| Compound | Space group | Case | Functional | Result | measured |
|---|---|---|---|---|---|
| BaCaW2O8 | I-4 | at 5 GPa | DFT-PBEsol | mean electron mass 2.07 electron masses | - |
| ordered GaAs0.75P0.25 | P-43m, cubic | - | GW (G₀W₀@PBE) | calculated band gap 1.22 eV | GaAs0.75P0.25 (alloy, F-43m): band gap 1.72 eV (film, photoluminescence) |
| HfTiVN3 | I4mm, tetragonal | -2.4% (001) biaxial strain | DFT-PBEsol | lattice constant a 2.959 Å; lattice constant c 13.07 Å; density 9.268 g/cm³; mean distance to the nearest neighbour 2.049 Å; shortest distance from Ti to its first shell of neighbours 2.002 Å; longest distance from Ti to its first shell of neighbours 2.325 Å | - |
| MoS2 | - | sheet | GFN1-xTB (tight binding) | mean in-plane Young's modulus of the sheet 78.84 N/m | - |